DFT results

1. Hg4Mg2PbSe7 (space group R3m): HSE computed smallest direct gap 0.686 eV
2. Hg2SSe3Zn2 (space group Pm): SevenNet-0 (machine-learned potential) formation energy -0.44 eV/atom
3. GaRh2SiY (space group P4/nmm): GGA-PBEsol (remark: without LO-TO splitting) highest zone-center phonon 435 cm-1
4. La4FeCuCo2Ge8 (space group Cm), at 7.5 GPa: HSEsol+SOC computed band gap 0.00 eV
5. CaPtPd2 (space group P4/mmm): r²SCAN formation energy -0.58 eV/atom
6. Ge3Mn5 (space group I4/mcm): r²SCAN density of states within about 0.4 eV of the Fermi level 0.586 states/eV per atom, spin polarisation near the Fermi level -30.47 %, largest spin moment on one atom 3.329 μB [experiment: Ge3Mn5 (hexagonal Mn5Si3-type (D8_8), P63/mcm): ordered moment = 2.35 μB (powder, for Mn, 50 K, vibrating sample magnetometry)]
7. BaMgPH (space group P4/nmm): GGA-PBEsol computed band gap 1.32 eV
8. C3H12InN (space group R3m): PET-OMAD-S+D3(BJ) (machine-learned potential) volume 10.1 Å³/atom